compound, space group, system, theory, remark, result, measured
Ga3Se4, Pnnm, -, "PET-MAD, harmonic, on a structure that the potential relaxed and DFT didn't", -, "lowest optical phonon at Γ (negative if imaginary) by a learned potential 21 cm⁻¹; highest phonon at Γ without the LO shift by a learned potential 319 cm⁻¹; lowest phonon among the waves that double the cell (negative if imaginary) by a learned potential 13 cm⁻¹; most imaginary phonon (negative, or 0 if there is none) by a learned potential 0 cm⁻¹; top of the phonon spectrum by a learned potential 319 cm⁻¹; mean phonon frequency by a learned potential 156 cm⁻¹", -
LiBiS2, P-3m1, -, HSE06 with spin-orbit coupling, -, computed band gap 1.37 eV, -
TaTi₂C, No. 194, -, DFT (r2SCAN), -, formation energy -0.47 eV/atom, -
Ta₂EuS₆, No. 14, -, DFT (r2SCAN), -, formation energy -1.40 eV/atom, -
VMn₄O₁₀, No. 136, -, r2SCAN+U, -, largest atomic moment 2.63 μB; magnetisation 0.00 T; lead of parallel spins over the best other order -8 meV per magnetic atom, -
Na2NiCoO4, P2/m, -, DFT (r2SCAN), -, volume 9.5 Å³/atom, -
Au3SeF, P21/c, -, r2SCAN+rVV10, -, magnetic moment 0.00 μB/atom, -
InZr2SiN5, P2/c, -, DFT (r2SCAN), -, formation energy -1.26 eV/atom, -
CuPtFeCrW₄, No. 129, -, DFT (r2SCAN), the magnetic order is undecided, magnetic moment 0.32 μB/atom, -
Ba5GeN2, Pmmn, -, r2SCAN+rVV10, -, computed band gap 0.14 eV, -
CrSc₂S₄, No. 141, reaction: anode_Li, "the RPA on a reaction (on r2SCAN's orbitals, with some energies from r2SCAN)", from its rivals, mean voltage with Li down to 0.05 V by the RPA 0.76 V, -
HgCu₂O₃, No. 15, -, hybrid DFT (HSE06), -, computed band gap 2.59 eV, -
Ta₅F, No. 12, NM calculation, DFT (r2SCAN), -, density 15.21 g/cm³; cohesive energy 7.42 eV/atom; states at Fermi level 0.889 per eV per atom, -
AlSn2Se5F, C2/m, -, r2SCAN+rVV10, -, formation energy -1.03 eV/atom, -
MnRu3, Pmmn, -, DFT (r2SCAN), -, largest atomic moment 3.21 μB; magnetisation 0.00 T; size of the spin polarisation at Fermi level 0.00 %; lead of parallel spins over the best other order -68 meV per magnetic atom, -
ReCr₂C, No. 166, -, "a learned potential, on a structure that the potential relaxed and DFT didn't", -, "volume by a learned potential, on a structure that it relaxed and DFT didn't 10.96 Å³ per atom; formation energy by a learned potential, on a structure that it relaxed and DFT didn't 0.017 eV per atom; energy above rivals by a learned potential, on a structure that it relaxed and DFT didn't 81 meV per atom", -
Rh₂Ga₃FeCu₄O₁₁, No. 156, -, r2SCAN+U, -, formation energy -1.37 eV/atom, -
Cu2NiWO5, C2, -, r2SCAN+U, -, formation energy -1.36 eV/atom, -
PdTi2O6, Cmmm, -, r2SCANh, -, computed band gap 1.15 eV, -
MoFe₂O₆, No. 194, -, r2SCAN+U, -, largest atomic moment 3.82 μB; magnetisation 0.00 T; lead of parallel spins over the best other order -198 meV per magnetic atom, -
La3As4, P-1, -, r2SCAN+rVV10, -, density 5.93 g/cm³; energy above competing phases 62 meV/atom; cohesive energy 5.09 eV/atom; states at Fermi level 0.06 per eV per atom, -
Cs₃Sb₂Br₉, No. 164, -, r2SCAN+rVV10, -, bulk modulus 16 GPa, "bulk modulus 13.1 GPa (trigonal layered halide perovskite, powder, high-pressure synchrotron XRD)"
Cu3ScO3, P2/c, -, DFT (r2SCAN), -, density 5.45 g/cm³; energy above competing phases 86 meV/atom; cohesive energy 5.08 eV/atom, -
Zn₃BN₃, No. 143, -, DFT (r2SCAN), -, magnetic moment 0.00 μB/atom, -
CoNiSe₄, No. 10, -, DFT (r2SCAN), -, largest atomic moment 1.17 μB; magnetisation 0.11 T; size of the spin polarisation at Fermi level 98 %; lead of parallel spins over the best other order -24 meV per magnetic atom, -
InAgSe₂ (112̄0) surface, No. 156, -, r2SCAN+rVV10, -, surface energy 0.41 J/m2, -
MnBiO₃, No. 7, -, r2SCAN+U, -, volume 12.4 Å³/atom, -
CaMgSe2, R-3m, -, r2SCAN+rVV10, -, formation energy -1.89 eV/atom, -
Hf₂Au₂O₅, No. 12, -, DFT (r2SCAN), -, formation energy -2.49 eV/atom, -
NiTi2NbN5, P21, -, DFT (r2SCAN), -, largest atomic moment 1.41 μB; magnetisation 0.00 T; lead of parallel spins over the best other order -36 meV per magnetic atom, -
AcFrPo₂, No. 194, -, r2SCAN+rVV10, -, formation energy -1.49 eV/atom, -
V2Mo3N6, P63/mcm, -, DFT (r2SCAN), -, formation energy -0.85 eV/atom, -